With r²SCAN, we obtain for LiYSe2 (space group #8) (gap: HSE06, wavelength: 589, thickness: 500) a calculated Kane energy of the transition across the least direct gap of 0.00 eV.

Calculations on LaCuS2 (space group #14) with r²SCAN yield a hole mass in the heaviest direction of 2.09 mₑ, a holes' distance to the next band at their edge of 0.18 eV, an electrons' least distance to the next band, among the states near their edge of 0.56 eV, a holes' least distance to the next band, among the states near their edge of 0.09 eV and a complexity factor of the holes of 1.5.

With r2SCAN+rVV10, from the optical spectrum, we obtain for Tl3Te4Br (space group #123) a plasma energy of the free electrons of 6.10 eV.

Experiment gives HfGe2 (Cmcm) a volume of 18.03 Å³/atom (diffraction). With r²SCAN, we obtain for C49 HfGe2 a volume of 17.8 Å³ per atom.